Simulation summary

SrAuAs (P63/mmc) was studied in r2SCAN, where its calculated density equals 8.019 g/cm³, its average nearest-neighbour interatomic distance equals 2.846 Å, its unit cell dimension a equals 4.487 Å, its lattice parameter c equals 8.538 Å and its Au-site bond length averaged over the 3 nearest neighbours equals 2.591 Å. BaZnAlGa2 (Imm2) was studied in r2SCAN, where its calculated density equals 5.538 g/cm³, its average nearest-neighbour interatomic distance equals 2.798 Å, its unit cell dimension a equals 4.433 Å, its length of lattice vector b equals 4.445 Å, its lattice parameter c equals 11.23 Å and its Al-site bond length averaged over the 4 nearest neighbours equals 2.667 Å. ZrRh3B (Pm-3m) was studied in r2SCAN, where its calculated density equals 9.824 g/cm³, its average nearest-neighbour interatomic distance equals 2.225 Å, its unit cell dimension a equals 4.110 Å and its Zr-site bond length averaged over the 12 nearest neighbours equals 2.906 Å. Measurements on it find a = 4.094 Å (polycrystal). Within r²SCAN+rVV10, GeSe (P63/mmc) is found to have a calculated density of 5.610 g/cm³, an average nearest-neighbour interatomic distance of 2.826 Å, a unit cell dimension a of 3.869 Å, a lattice parameter c of 6.922 Å and a closest interatomic contact involving germanium of 2.826 Å. Experiment gives GeSe (orthorhombic, Pnma) a density of 5.56 g/cm³. Li5Si (P-62m) was studied in r2SCAN, where its calculated density equals 1.097 g/cm³, its average nearest-neighbour interatomic distance equals 2.658 Å, its unit cell dimension a equals 4.897 Å, its lattice parameter c equals 4.577 Å and its Li-site bond length averaged over the 12 nearest neighbours equals 2.834 Å. CoRu2Ni (P4/mmm) was studied in PBEsol, where its calculated density equals 11.20 g/cm³, its average nearest-neighbour interatomic distance equals 2.545 Å, its unit cell dimension a equals 2.560 Å, its lattice parameter c equals 7.231 Å and its Ni-site bond length averaged over the 12 nearest neighbours equals 2.572 Å. Rh4Zn3P (I4/mmm) was studied in r2SCAN, where its calculated density equals 10.19 g/cm³, its average nearest-neighbour interatomic distance equals 2.534 Å, its unit cell dimension a equals 4.168 Å, its lattice parameter c equals 11.98 Å and its P-site bond length averaged over the 8 nearest neighbours equals 2.514 Å. Within PBEsol, Mg2ScVO6 (R3) is found to have a calculated density of 3.859 g/cm³, an average nearest-neighbour interatomic distance of 1.917 Å, a unit cell dimension a of 5.122 Å, a lattice parameter c of 13.66 Å and a Sc-site bond length averaged over the 3 nearest neighbours of 1.997 Å. Within PBEsol, BaSr2CdTe4 (P2/m) is found to have a calculated density of 5.444 g/cm³, an average nearest-neighbour interatomic distance of 3.195 Å, a unit cell dimension a of 8.081 Å, a length of lattice vector b of 4.615 Å, a lattice parameter c of 8.155 Å and a lattice parameter β (conventional cell) of 110.3 degrees. SbGa5N5As (P3m1) was studied in r²SCAN+rVV10, where its calculated density equals 6.288 g/cm³, its average nearest-neighbour interatomic distance equals 2.006 Å, its unit cell dimension a equals 3.174 Å, its lattice parameter c equals 18.62 Å and its average distance from the Sb site to its first coordination shell equals 2.189 Å. Within PBEsol, FeWSe4 (P2/c) is found to have a calculated density of 8.563 g/cm³, an average nearest-neighbour interatomic distance of 2.346 Å, a unit cell dimension a of 5.267 Å, a length of lattice vector b of 6.866 Å, a lattice parameter c of 5.959 Å and a lattice parameter β (conventional cell) of 91.02 degrees. Within HSE06+D3, C4Cl3CoO4Pb (R3) is found to have a calculated density of 2.891 g/cm³, an average nearest-neighbour interatomic distance of 1.585 Å, a unit cell dimension a of 10.12 Å, a lattice parameter c of 9.414 Å and a Pb-site bond length averaged over the 4 nearest neighbours of 2.471 Å. Within HSE06, O3-NaScO2 (R-3m) is found to have a calculated density of 3.531 g/cm³, an average nearest-neighbour interatomic distance of 2.208 Å, a unit cell dimension a of 3.163 Å, a lattice parameter c of 16.28 Å and a Sc-site bond length averaged over the 6 nearest neighbours of 2.132 Å. Experimentally, it has a = 3.166, c = 16.27 Å (diffraction). Within HSE06, RbKNaSb (P-6m2) is found to have a calculated density of 2.806 g/cm³, an average nearest-neighbour interatomic distance of 3.499 Å, a unit cell dimension a of 5.677 Å, a lattice parameter c of 11.42 Å and a closest interatomic contact involving sodium of 3.277 Å. Within PBEsol, Mn3Pt (P-4m2) is found to have a calculated density of 11.86 g/cm³, an average nearest-neighbour interatomic distance of 2.572 Å, a unit cell dimension a of 3.660 Å, a lattice parameter c of 3.762 Å and a Pt-site bond length averaged over the 12 nearest neighbours of 2.613 Å. ZnInGaSe3Te (P1) (P1 ordering, 50% unlike pairs) was studied in HSE06, where its calculated density equals 5.205 g/cm³, its average nearest-neighbour interatomic distance equals 2.483 Å, its unit cell dimension a equals 7.046 Å, its length of lattice vector b equals 8.238 Å and its lattice parameter c equals 10.90 Å. Within PBEsol, Na4Al3Ge (Pmm2) is found to have a calculated density of 2.274 g/cm³, an average nearest-neighbour interatomic distance of 2.896 Å, a lattice parameter c of 12.34 Å and an Al-site bond length averaged over the 2 nearest neighbours of 2.658 Å. Within PBEsol, TaMn2In (P4/mmm) is found to have a calculated density of 11.36 g/cm³, an average nearest-neighbour interatomic distance of 2.647 Å, a unit cell dimension a of 3.150 Å, a lattice parameter c of 5.976 Å and a Mn-site bond length averaged over the 9 nearest neighbours of 2.688 Å. Within r2SCAN, Au2Sn3Pb (Pn-3m) is found to have a calculated density of 10.18 g/cm³, an average nearest-neighbour interatomic distance of 2.938 Å, a unit cell dimension a of 6.784 Å and an Au-site bond length averaged over the 8 nearest neighbours of 2.938 Å. Within r²SCAN+rVV10, MnRuBr6 (C2/m) is found to have a calculated density of 4.854 g/cm³, an average nearest-neighbour interatomic distance of 2.499 Å, a unit cell dimension a of 6.433 Å, a length of lattice vector b of 11.22 Å, a lattice parameter c of 6.409 Å and a lattice parameter β (conventional cell) of 110.0 degrees. NiTa2Ge2 (C2/m) was studied in r2SCAN, where its calculated density equals 12.57 g/cm³, its average nearest-neighbour interatomic distance equals 2.416 Å, its unit cell dimension a equals 9.713 Å, its length of lattice vector b equals 3.743 Å, its lattice parameter c equals 9.300 Å and its lattice parameter β (conventional cell) equals 117.9 degrees. Within PBEsol, ScOs2Ge2 (I4/mmm) is found to have a calculated density of 11.29 g/cm³, an average nearest-neighbour interatomic distance of 2.557 Å, a unit cell dimension a of 4.151 Å, a lattice parameter c of 9.748 Å and a Sc-site bond length averaged over the 16 nearest neighbours of 3.185 Å. TiNbCo5Ni (Pmm2) was studied in r2SCAN (remark: doubtful), where its calculated density equals 8.769 g/cm³, its average nearest-neighbour interatomic distance equals 2.516 Å, its unit cell dimension a equals 3.617 Å, its length of lattice vector b equals 3.627 Å, its lattice parameter c equals 7.132 Å and its Ni-site bond length averaged over the 12 nearest neighbours equals 2.553 Å. Within r2SCAN, NiSe2 (C2/m) is found to have a calculated density of 6.694 g/cm³, an average nearest-neighbour interatomic distance of 2.401 Å, a unit cell dimension a of 18.30 Å, a length of lattice vector b of 3.581 Å, a lattice parameter c of 4.922 Å and a lattice parameter β (conventional cell) of 90.04 degrees. In experiments on NiSe2 (penroseite, Pa-3), the density is 6.7 g/cm³ (from X-ray cell).